First-principles data

r²SCAN gives Cd6Te4SSe (space group Cm) a volume of 32 Å³/atom.
When Ta3Sn (Pm-3n) is measured, the volume is 18.36 Å³/atom (diffraction). r²SCAN gives Ta3Sn (space group No. 223) a volume of 19 Å³/atom.
Experimentally, PtSn4 (Ccce) has a volume of 23.39 Å³/atom (diffraction). GGA-PBEsol gives PtSn4 (space group No. 125) a volume of 23 Å³/atom.
MACE-MPA-0 (machine-learned potential) predicts that HgZnSe2 (space group I-42d) has a volume of 27 Å³/atom.
rVV10 gives ScInS3 (space group No. 36) a volume of 24 Å³/atom.
In the lab, BaAu (Pnma) shows a volume of 32.83 Å³/atom (diffraction). GGA-PBEsol gives BaAu (space group Pnma) a volume of 32 Å³/atom.
EAM (force field) predicts that MoCoNi (space group No. 156) has a volume of 13 Å³/atom.
BEEF-vdW predicts that Au3In5Sb (space group No. 44) has a volume of 26 Å³/atom.
r²SCAN predicts that Ag3Al (space group P-6m2) has a volume of 17 Å³/atom.
r²SCAN gives MgGaAlS3Te (space group No. 1) a volume of 25 Å³/atom.
When LuAg4 (I4/m) is measured, the volume is 18.50 Å³/atom (diffraction). r²SCAN gives LuAg4 (space group No. 87) a volume of 19 Å³/atom.
SevenNet-0 (machine-learned potential) predicts that RuCo2Ni2 (space group No. 12) has a volume of 12 Å³/atom.
r²SCAN predicts that CuGaGe (space group No. 216) has a volume of 16 Å³/atom.
r²SCAN predicts that Y3UBi4 (space group Pm-3m) has a volume of 32 Å³/atom.
SevenNet-0 (machine-learned potential) gives BaMg3 (space group No. 194) a volume of 33 Å³/atom.
In the lab, Ca2Mn3O8 (C2/m) shows a volume of 11.53 Å³/atom (diffraction). r²SCAN predicts that Ca2Mn3O8 (space group No. 12) (remark: not the ground state) has a volume of 11 Å³/atom.
GGA-PBEsol gives Ca4Ag16BiSb3 (space group P-43m) a volume of 20 Å³/atom.
HSE predicts that Sn2Ge3Se2Te3 (space group R3m) has a volume of 28 Å³/atom.
r2SCAN+D3(BJ)-ATM predicts that RbICl (space group No. 2) has a volume of 40 Å³/atom.
r²SCAN gives AuAlSe2 (space group No. 122) a volume of 24 Å³/atom.
LDA gives TiPdIn (space group No. 189) a volume of 16 Å³/atom.
PBEsol+D3 predicts that SnGeTe3S (space group No. 1) has a volume of 31 Å³/atom.
MACE-MPA-0 (machine-learned potential) gives TiCo2Al5 (space group No. 139) a volume of 14 Å³/atom.
GGA-PBEsol predicts that MgCaO2 (space group Pmmn) has a volume of 12 Å³/atom.
PET-OMat-S (machine-learned potential) gives MoCoSi (space group No. 62) a volume of 13 Å³/atom.
r²SCAN predicts that HfZr3Mo2Si4 (space group No. 38) has a volume of 17 Å³/atom.
MACE-MPA-0 (machine-learned potential) gives CaIrO4 (space group No. 14) a volume of 12 Å³/atom.
EAM (force field) predicts that Ti2PtAgAl2 (space group No. 187) has a volume of 17 Å³/atom.
GGA-PBEsol gives RbTlIn2I3Cl (space group No. 6) a volume of 40 Å³/atom.
As measured, PtBi2 (Pa-3) has a volume of 25.08 Å³/atom (diffraction). r²SCAN predicts that PtBi2 (space group Pnnm) has a volume of 27 Å³/atom.
PET-OMat-S (machine-learned potential) gives Sc5ZrRh4 (space group P4/mmm) a volume of 18 Å³/atom.
MACE-MPA-0 (machine-learned potential) gives Ru6TaMo5Ni4 (space group No. 42) a volume of 14 Å³/atom.